{"compound": "NbWO4", "space_group": "Cmmm", "system": "biaxially strained by +2.4% in the (001) plane, cell otherwise fixed", "method": "DFT-LDA", "density of states within about 0.2 eV of the Fermi level [states/eV per atom]": 0.506}
{"compound": "Ca3Hf3Cd2C2", "space_group": "P-4m2", "system": "biaxial ε_∥ = +3%, (001) plane", "method": "DFT (PBEsol)", "remark": "doubtful: the average over energy may be far from the value at the Fermi level itself, and can even change the other way", "density of states within about 0.2 eV of the Fermi level [states/eV per atom]": 0.862}
{"compound": "RhMoAl2", "space_group": "P4/mmm", "method": "LAK", "density of states within about 0.2 eV of the Fermi level [states/eV per atom]": 0.540, "mean Fermi velocity [10⁵ m/s]": 6.069}
{"compound": "NdMn2Si2", "space_group": "I4/mmm", "system": "+2.25% uniaxial strain along [110], other dimensions held", "method": "DFT (PBEsol)", "density of states within about 0.2 eV of the Fermi level [states/eV per atom]": 1.550, "spin polarisation near the Fermi level [%]": 49.75, "largest spin moment on one atom [μB]": 2.877, "energy relative to the unstrained cell [meV/atom]": 5.379, "uniaxial stress, positive in tension [GPa]": 5.097, "experimental value": "unstrained NdMn2Si2 (I4/mmm): ordered moment = 2.83 μB (for Nd, 1.6 K, neutron diffraction)"}
{"compound": "Cu2In3", "space_group": "C2/m", "system": "at 7.5 GPa", "method": "r2SCAN+D3(BJ)", "density of states within about 0.2 eV of the Fermi level [states/eV per atom]": 0.306}
{"compound": "TiTaO4", "space_group": "I-4m2", "system": "ε_[100] = +1.5%, uniaxial", "method": "DFT (PBE)", "density of states within about 0.2 eV of the Fermi level [states/eV per atom]": 0.621, "spin polarisation near the Fermi level [%]": 86.58, "largest spin moment on one atom [μB]": 0.649, "energy relative to the unstrained cell [meV/atom]": 0.065, "uniaxial stress, positive in tension [GPa]": 1.442}
{"compound": "Fe3GaBi", "space_group": "R-3m", "system": "biaxial ε_∥ = +1.6%, (0001) plane", "method": "r2SCAN meta-GGA", "density of states within about 0.2 eV of the Fermi level [states/eV per atom]": 0.525, "spin polarisation near the Fermi level [%]": -25.20, "largest spin moment on one atom [μB]": 2.621}
{"compound": "Nb", "method": "rev-vdW-DF2", "density of states within about 0.2 eV of the Fermi level [states/eV per atom]": 1.582, "mean Fermi velocity [10⁵ m/s]": 5.491}
{"compound": "MnRu3Pt2Pd2", "space_group": "Pmmm", "method": "DFT (PBE)", "remark": "not the ground state", "density of states within about 0.2 eV of the Fermi level [states/eV per atom]": 1.204, "spin polarisation near the Fermi level [%]": 21.35, "largest spin moment on one atom [μB]": 2.108}
{"compound": "NbMoTe4", "space_group": "P-6m2", "system": "biaxial ε_∥ = +3.6%, (0001) plane", "method": "rev-vdW-DF2", "density of states within about 0.2 eV of the Fermi level [states/eV per atom]": 0.538, "mean in-plane stress, positive in tension [GPa]": 4.498}
{"compound": "Ni2In3", "space_group": "P-3m1", "system": "+0.5% biaxial strain in the (11-20) plane", "method": "WC", "density of states within about 0.2 eV of the Fermi level [states/eV per atom]": 0.330}
{"compound": "TaNbN", "space_group": "Cm", "system": "biaxial ε_∥ = +3%, (001) plane", "method": "LAK", "density of states within about 0.2 eV of the Fermi level [states/eV per atom]": 0.329}